GeSi5 [Imm2, #44], pressure: 6 GPa by DFT (PBEsol) -> calculated band-gap energy 0.34 eV
AgIn3 [I4/mmm], -1% biaxial strain in the (001) plane by DFT-LDA -> calculated band-gap energy 0.00 eV
tetragonal strontium titanate, +2% axial strain along [001] at fixed cross-section by DFT (PBEsol) -> calculated band-gap energy 1.96 eV [observed: unstrained SrTiO3 (perovskite, I4/mcm): band gap = 3.26 eV (single crystal, 3 K, optical absorption)]
BiScSeTe2, free-standing 2D crystal by HSE06 hybrid DFT -> calculated band-gap energy 1.31 eV
BiGaO3 [C2/m] by HSE06@PBE -> calculated band-gap energy 3.07 eV
LaAl4 [I4/mmm, #139] by LAK -> calculated band-gap energy 0.00 eV
GeBi2Sb2Te7 [P3m1], +1% biaxial strain in the (0001) plane by rev-vdW-DF2 -> calculated band-gap energy 0.20 eV
PbAl2ZrO6 [P4/mmm, #123] by HSE06@PBE -> calculated band-gap energy 3.26 eV
Cu2AlGaO4 [P-3m1, #164] by DFT-LDA -> calculated band-gap energy 1.20 eV [observed: CuAl0.5Ga0.5O2 (alloy, R-3m): band gap = 2.84 eV (optical absorption)]
GaB4P5 [Imm2, #44], pressure: 0.5 GPa by DFT (PBE) -> calculated band-gap energy 0.33 eV
4H-silicon carbide [P63mc, #186] by PBE0@PBE -> calculated band-gap energy 3.84 eV [observed: band gap = 3.26 eV (4H, 300 K)]
Au2PdInSn4 [Pmn21, #31], pressure: 0.5 GPa by SCAN -> calculated band-gap energy 0.00 eV
ordered Ge0.75Si0.25 [R3m, #160], -2.25% (0001) biaxial strain by GLLB-SC -> calculated band-gap energy 0.37 eV
ordered Mg0.75Zn0.25O [Pm-3m, #221] by RPBE -> calculated band-gap energy 2.21 eV
tin dioxide (SnO2) [P3221, #154], in the TiO2 lattice by HSEsol -> calculated band-gap energy 3.58 eV [observed: unstrained SnO2 (rutile, P42/mnm): band gap = 3.59 eV]
CsRbBi2F8 [P2/m, #10], -0.5% (010) biaxial strain by DFT (PBEsol) -> calculated band-gap energy 4.55 eV
Hg2ZnTe3 [C2, #5] by PBE0@PBE -> calculated band-gap energy 1.44 eV
Sr2ZrTiO6 [I4/m, #87], uniaxially strained by -0.75% along [110] by mBJ -> calculated band-gap energy 3.61 eV
CrMoN2 [P4/mmm] by HSE06 hybrid DFT (remark: doubtful) -> calculated band-gap energy 0.00 eV
beta-Si3N4 [P63/m], -3% uniaxial strain along [1-100] by PBE0@PBE -> calculated band-gap energy 6.24 eV [observed: unstrained Si3N4 (amorphous): band gap = 5.0 eV (approximate value)]
TaTi3Se8 [P-3m1, #164] by DFT (PBE) -> calculated band-gap energy 0.00 eV
Pb3SnS4 [P4/mmm, #123] by PBEsol0 -> calculated band-gap energy 0.97 eV
Co2NiSn2S2 [C2/m, #12], -1.5% (001) biaxial strain by DFT (PBE) -> calculated band-gap energy 0.00 eV
CsLiTa2O6 [Fm-3m, #225] by HSE06 hybrid DFT -> calculated band-gap energy 3.45 eV